[HSE06] Cd3ZnTe4 (Amm2, orthorhombic): calculated bandgap = 1.55 eV
[vdW-DF-cx] Hf3Au6Zn2Ga (Immm), on the lattice of Hf3Rh6Zn2Ga: calculated bandgap = 0.00 eV
[vdW-DF-C09] CaCu4In (F-43m, cubic): calculated bandgap = 0.00 eV
[MVS] InGa3N4 (Amm2, orthorhombic), +2% biaxial strain parallel to (001), zero out-of-plane strain: calculated bandgap = 1.37 eV; vs observed: In0.25Ga0.75N (alloy, wurtzite, P63mc): band gap 2.71 eV (film, spectroscopic ellipsometry)
[HSE06] SrLaPSe (R3m, rhombohedral): calculated bandgap = 1.62 eV
[r2SCAN] Ba2YAg5S6 (C2/m), +0.5% biaxial strain in the (010) plane: calculated bandgap = 1.62 eV
[r2SCANh] RbAg2RhF6 (R-3, rhombohedral), +1.6% (11-20) biaxial strain: calculated bandgap = 3.23 eV
[HSE06] AlBP2 (P3m1, trigonal), at a pressure of 3 GPa: calculated bandgap = 1.16 eV
[SCAN+rVV10] Mg2PbSnS4 (Pmm2, orthorhombic), fixed Mg2PbSnSe4 cell: calculated bandgap = 1.31 eV
[LDA] RhB (I4_1md, tetragonal): calculated bandgap = 0.00 eV
[PBEsol+U] K2NiF4-type Ca2SiO4: calculated bandgap = 4.28 eV
[HSE06] Cs2Cd2SSe2 (C2/m), +2% biaxial strain in the (100) plane, other dimensions held: calculated bandgap = 2.26 eV
[GLLB-SC] In2GaN3 (P-3m1, trigonal): calculated bandgap = 1.08 eV
[PBEsol] Al3GaP2Sb2 (C2): calculated bandgap = 1.10 eV
[evGW@r2SCAN] CsSnBr3 (R-3c, rhombohedral): calculated bandgap = 1.69 eV
[HSE06] AgSnSb (Ima2, orthorhombic): calculated bandgap = 0.00 eV